DFT results

r2SCAN+rVV10 run on TiSn2As4 (P3m1, #156) finished: formation energy = -0.3 eV/atom
r2SCAN+U run on Mn2GeO5 (C2/c, #15) finished: total magnetic moment per atom = 0.0 μB per atom
DFT-r2SCAN run on NaCo2N2 (P-3m1) finished: total magnetic moment per atom = 0.0 μB per atom
PBEsol+DMFT at 600 K with no U on the anions and a fixed double counting, paramagnetic run on Mn4NH3 (Pm-3m, #221), double counting: fixed, bands: pbesol, kelvin: 600 finished: E_g (DMFT, paramagnetic) = 0.0 eV, largest screened local moment along one axis from paramagnetic DMFT = 3.25 Bohr magnetons, largest DMFT instantaneous local moment m_inst along the spin quantisation axis = 3.47 Bohr magnetons
r2SCAN+rVV10 run on SiTeO5 (Pna21) finished: volume per atom = 13 Å³/atom
diffusion Monte Carlo on cohesion (with LDA's fixed nodes, against r2SCAN+rVV10) run on Sc2O2Se (P-3m1) finished: diffusion Monte Carlo correction to the cohesive energy = -0.27 eV/atom
r2SCAN+rVV10 run on BaInBi (P3m1, #156) finished: volume per atom = 37 Å³/atom
DFT-r2SCAN run on Cu2ScTiS4 (P3m1) finished: theoretical E_gap = 0.0 eV
r2SCAN+rVV10 run on CuCoIn2Se5 (Pc, #7) finished: density ρ = 5.72 g/cm^3, formation energy with respect to competing phases = 57 meV atom⁻¹, atomisation energy per atom = 3.57 eV/atom, DOS at the Fermi level = 0.37 per eV per atom
r2SCAN+U+rVV10 run on CoMoTeO6 (P21212, #18) finished: maximum on-site magnetic moment = 2.61 Bohr magnetons, saturation magnetisation μ_0M_s = 0.00 T, FM stabilisation energy against the most favourable competing order = -12 meV per magnetic atom; vs measured: ordered moment = 3.13 μB (for Co, 10 K, powder neutron diffraction)
DFT-r2SCAN run on Ta3B (P42/n, #86) finished: volume per atom = 15 Å³/atom
DFT-r2SCAN run on Co2ZnB (P-6m2, #187) finished: maximum on-site magnetic moment = 1.01 Bohr magnetons, saturation magnetisation μ_0M_s = 0.51 T, abs((N_↑ − N_↓)/(N_↑ + N_↓)) at E_F = 11 %, FM stabilisation energy against the most favourable competing order = 15 meV per magnetic atom
r2SCAN+rVV10 run on SnIrS4 (Pnma) finished: formation energy = -0.5 eV/atom
r2SCAN+rVV10 run on Zn3HfPN5 (Cm) finished: volume per atom = 11 Å³/atom
DFT-r2SCAN run on Sc2BiTe (Pbcm, #57) finished: volume per atom = 27 Å³/atom
r2SCAN+U run on Ga2Mo4O9 (P-3c1, #165) finished: B_0 = 209 GPa